Computed values

RaNiC2 (radium nickel carbide) (P4/nmm, no. 129) was studied in r²SCAN+rVV10, where its ρ_calc equals 5.82 g/cm3, its signed distance to the hull of all other phases (positive above) equals 32 meV per atom and its cohesive energy equals 5.54 eV per atom.

Within DFT (r2SCAN), AcW4Mo2N9 (actinium tungsten molybdenum nitride) (Cmcm, no. 63) is found to have an E_form of -0.8 eV per atom.

Within hybrid DFT (HSE06), Ca9As2S6 (P-31m) is found to have a calculated smallest direct band-gap energy E_g,dir of 1.54 eV and a calculated band gap in the presence of spin-orbit coupling of 1.06 eV.

The (011) face of Sc2Os intermetallic (Pnma, no. 62) was studied in DFT (r2SCAN), where its workfunction equals 3.1 eV.

Within r²SCAN+rVV10, MgB7 (Cmmm) is found to have a cell volume per atom of 8 Å³ per atom. Experiment gives MgB7 (Imma) a volume of 7.95 Å³/atom (293 K, diffraction).

A neutral Na vacancy (V(Na)) in Mg3Ag2Li3Na4Te8 (P1, no. 1) (sodium-rich environment) was studied in DFT (r2SCAN), where its ΔE_f equals 2.8 eV.

Hg2WMoO8 (Pc) was studied in DFT (r2SCAN), where its cell volume per atom equals 14 Å³ per atom.

MnTe2 (manganese telluride) (P-3m1, no. 164) was studied in r²SCAN+U, where its compression modulus equals 28 GPa. Experimentally, MnTe2 (pyrite, Pa-3) has a bulk modulus of 32.4 GPa.

Within HSEsol, RbAs3O6 (P-1) is found to have an E_form of -1.4 eV per atom.

Within DFT (r2SCAN), YHfTaO6 (P21/c) is found to have a high-frequency dielectric constant of 4.32, a lowest Γ-point optical vibrational wavenumber of 56 cm⁻¹ and an ω_max(Γ) with LO–TO splitting of 834 cm⁻¹.

Within the study of adsorption in HSE06+D4 (starting from r²SCAN's structures), the (101) face of Cu3As (copper arsenide) (I4/mmm, no. 139) is found to have a ΔE_S* (HSE06+D4) of -0.54 eV.

Within r²SCANh, Sn7Sr8AsO24 (P1, no. 1) is found to have an E_form of -2.4 eV per atom.

NbSi2N4 (P-6m2, no. 187) was studied in DFT (r2SCAN), where its cell volume per atom equals 12 Å³ per atom.

RbF (P63/mmc) was studied in DD-RSH-CAM with spin-orbit coupling, where its calculated band gap E_g equals 11.3 eV. Measurements on RbF (Fm-3m) find an optical gap of 9.5 eV (lowest absorption peak).

Lu2OCl4 (P4_2/n, no. 86) was studied in DFT (r2SCAN), where its E_form equals -2.8 eV per atom.

Within DFT (r2SCAN), the (110) face of Ni4Be2Zn2Si (nickel beryllium zinc silicide) (I4mm, no. 107) is found to have an E_surf of 1.7 J m-2.

Ba2SnO4 (barium tin oxide) (P4/mmm, no. 123) was studied in hybrid DFT (HSE06), where its calculated band gap E_g equals 3.2 eV.

Within hybrid DFT (HSE06), YAs (yttrium arsenide) (P6_3/mmc, no. 194) is found to have a calculated band gap E_g of 0.0 eV.

Within DFT (r2SCAN), the (01-12) face of Sc2O3 (scandium oxide) (R-3c, no. 167) is found to have an E_surf of 1.4 J m-2.

Within DFT (r2SCAN), the (11-22) face of Ra3GaN3 (radium gallium nitride) (P6_3/m, no. 176) is found to have an E_surf of 0.5 J m-2.

Within derived from HSE06, and from the study of doping limits (r²SCAN, against HSE06's band edges), Al2MgGeP4 (I-4, no. 82) is found to have an energy span from the hole-doping limit to the electron-doping limit of 0.34 eV.

A H interstitial defect (H(i)) in Lu5Pd2Cu intermetallic (I4/mcm, no. 140) was studied in DFT (r2SCAN), where its change in total magnetic moment of the cell on adding one H atom equals 0.00 μ_B.

A neutral O vacancy (V(O)) in WFe2MgSr6O14 (P4, no. 75) was studied in r²SCAN+U, where its total magnetic moment change ΔM upon vacancy formation equals 2 μ_B.

Within DFT (r2SCAN), the (101) face of CsInO2 (cesium indium oxide) (I-42d, no. 122) is found to have an E_surf of 0.7 J m-2.

NbMn intermetallic (Pm-3m, no. 221) was studied in DFT (r2SCAN), where its cell volume per atom equals 14 Å³ per atom.

Within DFT (r2SCAN), the (01-15) face of TiWC2 (titanium tungsten carbide) (R3m, no. 160) is found to have an E_surf of 3.0 J m-2.

Nb3Se8Br4 (P2/m) was studied in r²SCAN+rVV10, with faces that a learned potential relaxed and DFT didn't, where its 5 nm particle formation energy from slabs optimized with a machine learning potential rather than DFT equals -0.744 eV per atom.

The (113) face of NiPt5GaAl intermetallic (P4/mmm, no. 123) was studied in DFT (r2SCAN), where its E_surf equals 1.8 J m-2.

The (11-20) surface of MoSiN3H (R3m) was studied in r²SCAN+D4, where its E_surf equals 3.1 J m-2.

Within hybrid DFT (HSE06), Lu3Cu3Sb4 (I-43d) is found to have a calculated band gap E_g of 0.7 eV.

Within a learned potential (on structures that it relaxed and DFT didn't), La2CoO4 (lanthanum cobalt oxide) (I4/mmm, no. 139) (ion: O, by: vacancy, directions: 1) is found to have an O vacancy migration barrier along the lowest-energy path (machine-learning potential) of 0.54 eV.

Within DFT-PBEsol, CaNiGa intermetallic (P4/nmm, no. 129) is found to have a net spin moment of 0.0 μ_B/atom.